Simulation summary

InAl₃As₃P in Amm2 was studied in AK13 (remark: doubtful), where its electron band mass equals 0.35 mₑ.
Within SevenNet-l3i5 (machine-learned potential), TiCo₆Pt₅ in Cmmm (remark: without LO-TO splitting) is found to have a highest Γ-point phonon frequency of 259 1/cm.
Sc₄AsTeSe₃ in P1̄ (ordering with P1̄ symmetry, 39% of pairs unlike) was studied in r2SCAN, where its electronic DOS in a window of about ±0.4 eV centered on the Fermi energy equals 0.348 states/eV per atom and its relative energy E_rel (reference: Cm ordering) equals -10.36 meV/atom.
Within PBEsol, NaLuTe₂ in P6₃/mmc is found to have a theoretical Eg of 1.0 eV.
Within r2SCAN, Ti₅Al₂C₃ in R3̄m (+2% (112̄0) biaxial strain, out-of-plane dimension fixed) is found to have an average nearest-neighbor distance ⟨dNN⟩ of 2.277 Å, a shortest Ti nearest-neighbour distance of 2.078 Å and a largest Ti–ligand distance in the first coordination shell of 2.231 Å.
W₂SnSe₄Te₂ in P3m1 was studied in HSE06, where its electronic DOS in a window of about ±0.2 eV centered on the Fermi energy equals 0.208 states/eV per atom.
Within PET-OMAD-S (machine-learned potential), V₅Ru₃ in P4/mmm is found to have a bulk modulus B of 237 GPa.
chalcopyrite copper thiogallate was studied in PET-MAD-S 1.6+D3(BJ) (machine-learned potential), where its average volume per atom equals 18 Å³ per atom. In the lab, it shows a volume of 18.72 Å³/atom (diffraction).
Within PBEsol, GeSb₂S₂Te₂ in Pmm2 is found to have an average volume per atom of 28 Å³ per atom.
Ni₄In₃Sn₃ in P3m1 was studied in PET-OMat-S (machine-learned potential), where its average volume per atom equals 19 Å³ per atom.
Co₃Ge₂S₂ in R3̄m (+4.5% shear, axes [0001] and [11̄00]) was studied in PBEsol, where its magnetic moment per atom equals 0.1 μB/atom.
HfZrV₆Ge₄ in Amm2 (biaxially strained by -2.4% in the (001) plane) was studied in r2SCAN, where its largest V–ligand distance in the first coordination shell equals 3.211 Å and its strain perpendicular to the (001) plane equals 1.776 %.
Within r2SCAN, A15 Cr₃Pt (remark: doubtful: a missing or small moment may come from starting with too little spin, or none) is found to have an average volume per atom of 12 Å³ per atom. As measured, it has a volume of 13.08 Å³/atom (diffraction).
Within r2SCAN, NbVO₅ in P4/nmm (+2% uniaxial deformation along [001], cell otherwise fixed) (remark: doubtful) is found to have an electron band mass of 0.98 mₑ.
Within M11, YAlCO in R3̄m is found to have a theoretical minimum direct band gap of 7.022 eV.
Within LDA, a sheet of NbSe2Cl2 is found to have an electron affinity (EA) of 4.4 eV.
Within PBEsol, Ta5Mn3 in P4/mmm (+2.25% uniaxial strain along [001], other dimensions held) is found to have an electronic DOS in a window of about ±0.2 eV centered on the Fermi energy of 0.380 states/eV per atom, a strain energy per atom of 8.371 meV/atom and a uniaxial stress (tension positive) of 8.172 GPa.
Fe4CoCu3B4 in Amm2 was studied in r2SCAN, where its electronic DOS in a window of about ±0.4 eV centered on the Fermi energy equals 0.396 states/eV per atom, its spin polarization P close to the Fermi level equals -34.46 % and its highest spin magnetic moment among all atomic sites equals 2.578 μB.
Within TM, Y₄IrSe₃ in Cmmm (at the lattice parameters of Y₄IrS₃) is found to have an electronic DOS in a window of about ±0.2 eV centered on the Fermi energy of 0.602 states/eV per atom.
Within HSE06, BaZrSn2O7 in C2 is found to have an E_form of -2.4 eV/atom.
Within PBEsol, wurtzite indium monoarsenide (+1.6% (101̄0) biaxial strain, out-of-plane dimension fixed) is found to have a strain energy per atom of 4.982 meV/atom and a direction-averaged in-plane stress σip (positive for tension) of 1.982 GPa.
Sc₃Y₂Ga₂N₇ in R3m (under 12 GPa pressure) was studied in r2SCAN, where its reciprocal of the direction-averaged inverse hole effective mass equals 0.610 mₑ.
Ta3VRh2 in Fmm2 was studied in PET-OMat-S (machine-learned potential), where its minimum optical phonon frequency ω_min at the Γ point (imaginary modes negative) equals 65.78 1/cm.
SrCoAl₂ in Cmcm was studied in SCAN+rVV10 (remark: doubtful: it includes the strain energy of another functional's geometry), where its E_form equals -0.3 eV/atom.